DFT results

| Formula | Space group | Case | Functional | Remark | Mean atomic volume [Å3/atom] | experimental value |
|---|---|---|---|---|---|---|
| lanthanum palladium boride LaPd3B | Pm-3m | under 16 GPa pressure | r²SCAN | - | 15 | LaPd3B (Pm-3m) at ambient pressure: volume = 15.13 Å³/atom (diffraction) |
| scandium aluminum nitride Sc2AlN3 | P-3m1 | P-3m1-ordered, unlike-pair fraction 17% | MACE-MPA-0 (machine-learned potential) | - | 11 | - |
| lanthanum lutetium zirconium oxide LaLuZr2O7 | Imma | - | r²SCAN | - | 14 | - |
| GaAsP2Te6 | R3 | - | r2SCAN+rVV10 | - | 30 | - |
| silica (SiO2) | Cmcm | +1% (100) biaxial strain | r²SCAN | - | 18 | unstrained SiO2 (P3121): volume = 12.58 Å³/atom (diffraction) |
| Co-Ag-Cu compound CoAg2Cu | Pmm2 | under 12 GPa pressure | EAM (force field) | - | 13 | - |
| lithium iron cobalt oxide Li4Fe3CoO8 | R-3m | - | PBEsol | - | 9 | - |
| sodium lithium nickel oxide Na2LiNi3O6 | P-1 | -1.5% (010) biaxial strain | PBEsol | - | 9 | - |
| strontium zirconium titanium oxide Sr2ZrTiO6 | Amm2 | under 2 GPa pressure | PBEsol | - | 13 | - |
| cobalt nickel silicide CoNiSi2 | Pmc21 | - | PET-OMat-S (machine-learned potential) | - | 12 | - |
| zirconium copper silicide ZrCuSi2 | P4/nmm | - | PBEsol | - | 15 | - |
| hafnium titanate (HfTiO4) | Pmmm | - | PET-OMat-S (machine-learned potential) | - | 12 | - |
| rock-salt hafnium carbide | - | -0.5% (110) biaxial strain | optB88-vdW | - | 12 | - |
| indium gallium antimonide In2GaSb3 | P3m1 | +1.5% (10-10) biaxial strain | PBEsol | - | 33 | - |
| rhombohedral perovskite cesium germanium tribromide | - | - | PBEsol | - | 33 | - |
| CoMo | R-3m | - | EAM (force field) | not the ground state | 14 | - |